Computed values

When Zn2GaAl3O8 in Cm (-0.75% biaxial strain in the (001) plane) is calculated with MACE-MPA-0+D3(BJ) (machine-learned potential), the volume per atom is 10.1 Å³/atom.

We ran MACE-MPA-0 (machine-learned potential) on orthorhombic zirconium titanium germanide ZrTiGe2 in Pmma (under biaxial strain of -2% in the (001) plane) (remark: doubtful) and found that its strain energy per atom is 14.82 meV per atom and its mean in-plane normal stress in the tension-positive convention is -7.031 GPa.

We ran PBE0@PBE on ZnMgSeTe in P3m1 and found that its calculated smallest direct gap is 2.012 eV.

When a 2D sheet of Fe1 H2 O2 (+1% in-plane biaxial strain) is calculated with MACE-MPA-0 (machine-learned potential), the strain energy per atom is 0.894 meV per atom and the average in-plane stress σ_2D (+ tensile, − compressive) is 0.737 N/m.

When a 2D sheet of molybdenum(IV) telluride (MoTe2) is calculated with PBE, the CBM effective mass is 0.56 m_e.

We ran r2SCAN+D3(BJ)-ATM on TaZrCN in P3m1 (+2.4% uniaxial strain along [1-100]) and found that its electronic density of states near the Fermi level (within about 0.2 eV) is 0.676 states/eV per atom, its average v_F is 2.951 10⁵ m/s, its strain energy per atom is 8.515 meV per atom and its longitudinal stress in uniaxial tension (+) or compression (−) is 9.809 GPa.

We ran PBEsol on spinel MgGa2O4 in Fd-3m and found that its volume per atom is 10.4 Å³/atom.

We ran r2SCAN on orthorhombic magnesium nickel phosphide MgNi2P in Pnma (uniaxially strained by -0.5% along [001]) and found that its electronic density of states near the Fermi level (within about 0.4 eV) is 0.364 states/eV per atom.

We ran PBEsol on Ti3GaO6 in R3 and found that its magnetic moment per atom is 0.07 μ_B/atom.

We ran r2SCAN+D3(BJ) on orthorhombic Mo2 S3 Te1 in Pmn21 and found that its CBM effective mass is 0.58 m_e.

We ran WC on orthorhombic yttrium orthotantalate (YTaO4) in Cmmm and found that its formation energy is -3.36 eV per atom. When YTaO4 (M' monoclinic, P2/c) is measured, the formation enthalpy is -2067 kJ/mol (powder, 298 K, oxide melt solution calorimetry with literature oxide enthalpies).

When a sheet of SnGeSe4 is calculated with PBEsol (remark: doubtful: the gap is so narrow that the bands may be inverted), the hole effective mass (harmonic mean over directions) is 0.339 m_e.